Simulation summary

Task: estimate the non-SCC DFTB (tight binding) result for beta-cristobalite SiO₂ (I4̄2d) (ε_biax = +1.5% in the (110) plane) (remark: without LO-TO splitting).
Answer: highest phonon wavenumber at q = 0 (without LO–TO splitting) 1178 1/cm
Measurements on unstrained SiO2 (P42/mnm) find a highest zone-centre phonon of 966.2 cm⁻¹ (Raman).

Task: estimate the sX-LDA result for AlCuS₂ (P4̄m2) (under 3 GPa).
Answer: calculated smallest direct gap 2.876 eV
In the lab, AlCuS2 (I-42d) at ambient pressure shows a band gap of 3.58 eV (single crystal, A exciton series limit, low temperature, exciton reflectivity).

Task: estimate the PBEsol+DMFT result for infinite-layer CuCaO₂ (+2% uniaxial strain parallel to [100]).
Answer: calculated bandgap 0.00 eV
Experiment gives unstrained CuCaO2 (P4/mmm) a band gap of 1.5 eV.

Q: What does HISS give for NbMoCN (P2₁/m)?
A: The V/N is 10.5 Å³ per atom.

Task: estimate the PET-OMAD-S (machine-learned potential) result for MgTl2SnS4 (I-42m).
Answer: incompressibility 31 GPa

Task: estimate the SevenNet-0 (machine-learned potential) result for RuLiBr₄ (I4̄).
Answer: lowest q = 0 optical phonon frequency ν_opt (minus sign if imaginary) 36.69 1/cm

Task: estimate the PBEsol result for InCuGeS₄ (I4̄) (+3% (100) biaxial strain, out-of-plane dimension fixed).
Answer: strain energy per atom 11.12 meV atom⁻¹ and direction-averaged in-plane stress σ_ip (positive for tension) 2.580 GPa

Q: What does HISS give for ZnPt₂Fe (P4/mmm)?
A: The calculated bandgap is 0.00 eV.

Q: What does TPSSh give for arsenopyrite FeAsS (under 1.5 GPa)?
A: The calculated smallest direct gap is 1.527 eV.
Experimentally, FeAsS (P21/c) at ambient pressure has a band gap of 0.78 eV.

Task: estimate the PBEsol result for AgLiPd₂Zr₂ (Amm2).
Answer: average DOS within approximately ±0.4 eV of the Fermi level 0.567 states/eV per atom and highest phonon frequency at q = 0 for the cell used in the calculation 454.6 1/cm

Task: estimate the rev-vdW-DF2 result for YBr2Cl (P1) (remark: doubtful: it includes the strain energy of another functional's geometry).
Answer: E_f -2.27 eV atom⁻¹

Task: estimate the SCAN+rVV10 result for Hg₂I₄BrCl (P1).
Answer: CBM effective mass 0.68 m_e

Task: estimate the revTPSS result for RhRu₂YB₂ (Cmmm).
Answer: calculated bandgap 0.00 eV

Task: estimate the r²SCAN result for VZr₂HfN₄ (I4/mmm) (using the HfZr₂NbN₄ cell parameters).
Answer: magnetization M 0.26 μ_B/atom

Q: What does PBEsol give for Al₃AuRu₂ (P4/mmm)?
A: The bulk resistivity × MFP, basal plane is 12.52 10⁻¹⁶ Ω m², the c-axis resistivity–mean free path product is 24.72 10⁻¹⁶ Ω m², the isotropic Poisson ratio (VRH) is 0.279, the polycrystalline longitudinal elastic wave velocity v_l is 5.818 km s⁻¹, the S-wave velocity of the polycrystalline material is 3.223 km s⁻¹ and the Debye temperature from elastic wave velocities is 444.2 K.

Q: What does BEEF-vdW give for Mo₂BaO₄ (Imma)?
A: The largest atomic spin magnetic moment is 2.215 Bohr magnetons.

Q: What does HSE06 give for AlGaAsSb (R3m) (ε_biax = -2% in the (0001) plane)?
A: The calculated smallest direct gap is 0.298 eV.

Task: estimate the SCAN result for LiRh2Si (Fm-3m).
Answer: V/N 11.6 Å³ per atom

Task: estimate the HSE06 result for CuPO₄ (I4̄) (using the CuAsO₄ cell parameters).
Answer: calculated smallest direct gap 1.991 eV

Q: What does PBEsol give for SnMgCuAgTe₄ (I4̄) (+1% uniaxial strain parallel to [001])?
A: The calculated bandgap is 0.00 eV.

Q: What does HSE06 give for AlGaIn₂Se₄ (C2)?
A: The ⟨d_NN⟩ (Se site, 2-fold coordination) is 2.416 angstrom.

Task: estimate the PET-OMat-S (machine-learned potential) result for Ga₂ReMnSi₂ (Imma).
Answer: E_f -0.26 eV atom⁻¹

Q: What does GFN1-xTB (tight binding) give for SnSi5 (Imm2)?
A: The V/N is 23.3 Å³ per atom.

Task: estimate the SevenNet-l3i5 (machine-learned potential) result for GaAg₈ (I4/mmm).
Answer: lowest q = 0 optical phonon frequency ν_opt (minus sign if imaginary) 67.24 1/cm